Calculated properties

With r²SCAN, we obtain for NpGeSi [Cc] a volume per atom of 20.5 Å³/atom.
Calculations on NbCsTeO6 [Imma] with PBE yield a volume per atom of 15.8 Å³/atom.
With r²SCAN, we obtain for GaFeMn6N2 [Fm-3m] a volume per atom of 12.1 Å³/atom.
With r²SCAN, we obtain for SrGeOSe2 [P2_12_12_1] a volume per atom of 24.9 Å³/atom.
Calculations on InCe3 [Pm-3m] with PBE yield a volume per atom of 28.4 Å³/atom.
With r²SCAN+rVV10, we obtain for BaSrMnO3(OH) [P21] a volume per atom of 13.1 Å³/atom.
Calculations on Li3TaO4 [I-42m] with r²SCAN yield a volume per atom of 11.4 Å³/atom. When Li3TaO4 (C2/c) is measured, the volume is 9.43 Å³/atom (293 K, diffraction).
Calculations on Ni(OH)2 [P-3m1] with r²SCAN+U+rVV10 yield a volume per atom of 7.6 Å³/atom. Measurements on Ni(OH)2 (P-3m1) find a volume of 7.80 Å³/atom (293 K, diffraction).
With r²SCAN+U, we obtain for FeS2O6F2 [P1] a volume per atom of 12.6 Å³/atom.
Calculations on LaCsO2 [P6_3/mmc] with r²SCAN yield a volume per atom of 21.1 Å³/atom.
Calculations on AgHgSI [I212121] with r²SCAN yield a volume per atom of 30.6 Å³/atom. When AgHgSI (Pmma) is measured, the volume is 29.06 Å³/atom (diffraction).
With r²SCAN+rVV10, we obtain for PtBa [P6_3/mmc] (no spin) a volume per atom of 29.9 Å³/atom. Experiment gives PtBa (P63/mmc) a volume of 30.01 Å³/atom (293 K, diffraction).